We ran PBEsol on IrNi2Sn (P4/mmm) and found that its theoretical band gap Eg is 0.00 eV.

When orthorhombic Zr10Cu4InGa (No. 65) (pressure: 10 GPa) is calculated with PBEsol, the density of states within about 0.4 eV of the Fermi energy is 0.768 states/eV per atom.

When N (P63/mmc) (-1% biaxial strain in the (0001) plane) is calculated with HSE06+D3, the a-axis length is 3.630 Å, the crystal density is 1.091 g cm⁻³, the nearest-neighbor distance averaged over all atoms is 1.102 Å, the shortest center-to-vertex distance in the N coordination polyhedron is 1.102 Å and the distance from N to its farthest first-shell neighbor is 1.102 Å. When unstrained N2 (hexagonal, P63/mmc) is measured, the density is 0.987 g/cm³ (40 K, X-ray). When unstrained N2 (β, P63/mmc) is measured, a = 4.03, c = 6.57 Å.

When tetragonal Fe2Al3 (No. 139) is calculated with rMS-RPBEl (remark: doubtful), the magnetization M is 0.00 μB per atom.

When tetragonal Pb2Ti2O5 (No. 123) is calculated with LAK, the formation energy from the elements is -2.36 eV/atom.

When tetragonal IrAlO4 (No. 109) (pressure: 10 GPa) is calculated with r²SCAN+rVV10, the R(589 nm) is 25.18 %, the index of refraction n for 589 nm light is 2.267, the extinction coefficient at 589 nm is 1.203, the index of refraction n for 193 nm light is 2.257 and the extinction coefficient at 193 nm is 0.877.

We ran PBEsol on hexagonal MnPd3 (No. 194) and found that its single-crystal elastic constant C33 is 286.6 GPa, its single-crystal elastic constant C44 is 42.90 GPa, its largest atomic spin magnetic moment is 3.956 μ_B, its νH is 0.364, its longitudinal sound speed in the polycrystalline material is 4.820 km/s and its polycrystalline transverse sound velocity is 2.229 km/s. Experimentally, MnPd3 (I4/mmm) has an ordered moment of 4 μB (powder, for Mn, neutron diffraction).

We ran r²SCAN on Pt5CuP (P4/mmm) and found that its mean atomic volume is 14.9 Å³/atom.

We ran HSE06 on monoclinic Mo2Cr3C2 (No. 12) and found that its G_VRH is 165.6 GPa, its isotropic Young's modulus in the Voigt–Reuss–Hill (VRH) scheme is 428.2 GPa, its νH is 0.293, its longitudinal sound speed in the polycrystalline material is 8.085 km/s, its polycrystalline transverse sound velocity is 4.377 km/s and its ΘD (elastic) is 670.4 K.

We ran N12 on trigonal Sn3SSe2Te3 (No. 156) (remark: doubtful: it includes the strain energy of another functional's geometry) and found that its formation energy from the elements is -0.16 eV/atom.

We ran r²SCAN on orthorhombic Pt2Al (No. 62) ((010) plane strained biaxially by -2.4%) and found that its density of states within about 0.4 eV of the Fermi energy is 0.351 states/eV per atom, its energy relative to the unstrained structure is 16.48 meV/atom and its ⟨σ∥⟩ (tension positive) is -7.961 GPa.

We ran r²SCAN+D3(BJ) on orthorhombic Mo2NbSnS8 (No. 38) (uniaxial strain ∥ [001]: -1.6%) and found that its mean atomic volume is 19.5 Å³/atom.

We ran SevenNet-l3i5 (machine-learned potential) on tetragonal RhNi4 (No. 139) ((001) plane strained biaxially by -1%) and found that its mean atomic volume is 11.6 Å³/atom.

When trigonal TiP2O6F2 (No. 147) is calculated with vdW-DF-C09 (remark: doubtful), the directionally averaged hole effective mass (harmonic mean) is 4.066 m₀.

We ran LDA (VWN)+SOC on tetragonal NbPd2Al (No. 123) and found that its density of states within about 0.2 eV of the Fermi energy is 0.616 states/eV per atom and its mean magnitude of the group velocity on the Fermi surface is 4.720 10⁵ m/s.

When monoclinic Na5BiO5 (No. 12) is calculated with PBEsol, the mean atomic volume is 13.9 Å³/atom.

We ran TM on rhombohedral W2Ta3C5 (No. 166) and found that its density of states within about 0.2 eV of the Fermi energy is 0.391 states/eV per atom.

When cubic LiNbRhIn (No. 216) is calculated with PBEsol (remark: without LO-TO splitting), the highest phonon wavenumber at q = 0 (without LO–TO splitting) is 414 cm⁻¹.

When orthorhombic Ti2CuAl (No. 47) (pressure: 4 GPa) is calculated with r²SCAN, the mean atomic volume is 14.6 Å³/atom.

We ran PET-OMAD-S (machine-learned potential) on orthorhombic V3In (No. 63) (in the V3Al lattice) and found that its bulk modulus B is 223 GPa.

We ran SevenNet-l3i5 (machine-learned potential) on monoclinic Si3C2Ge (No. 8) and found that its G_VRH is 53.80 GPa, its isotropic Young's modulus in the Voigt–Reuss–Hill (VRH) scheme is 139.2 GPa, its νH is 0.294, its HV (empirical estimate) is 8.123 GPa, its longitudinal sound speed in the polycrystalline material is 7.088 km/s and its polycrystalline transverse sound velocity is 3.828 km/s.

We ran HSE06 on beta-NaFeO2-type ZnGeN2 (ε = +2% along [001], all other strain components zero) and found that its theoretical band gap Eg is 3.04 eV. As measured, unstrained ZnGeN2 (Pna21) has a band gap of 3.2 eV.

When monoclinic Sr4Mg4SnPb3 (No. 6) is calculated with PBEsol, the formation energy from the elements is -0.53 eV/atom.

When monoclinic AuPd5 (No. 12) (pressure: 16 GPa) is calculated with HSEsol, the theoretical band gap Eg is 0.00 eV.

We ran r²SCAN+D3(BJ) on orthorhombic Ta2Se5 (No. 59) and found that its mean atomic volume is 31.9 Å³/atom.

We ran HSEsol+SOC on tetragonal Mg5Ru4In (No. 123) and found that its mean atomic volume is 15.8 Å³/atom.

We ran MACE-MPA-0+D3(BJ) (machine-learned potential) on In3Se2S (P3m1) (at 6 GPa) and found that its mean atomic volume is 24.9 Å³/atom.

We ran HSE06 on rhombohedral Ba4CaTe5 (No. 166) (+3% biaxial strain in (0001), no Poisson relaxation) and found that its nearest-neighbor distance averaged over all atoms is 3.507 Å, its shortest center-to-vertex distance in the Ba coordination polyhedron is 3.565 Å and its distance from Ba to its farthest first-shell neighbor is 3.567 Å.

When rhombohedral Mg3PtPd8 (No. 166) is calculated with PBEsol, the bulk modulus B is 146 GPa.

When Hf2Ti2NbN5 (R-3m) is calculated with TM, the theoretical band gap Eg is 0.00 eV.

When cubic NiZnAs (No. 216) is calculated with HSE12s, the density of states within about 0.2 eV of the Fermi energy is 0.324 states/eV per atom and the mean magnitude of the group velocity on the Fermi surface is 9.210 10⁵ m/s.

When tetragonal ZnCoS2 (No. 115) is calculated with HSE06, the largest atomic spin magnetic moment is 2.505 μ_B.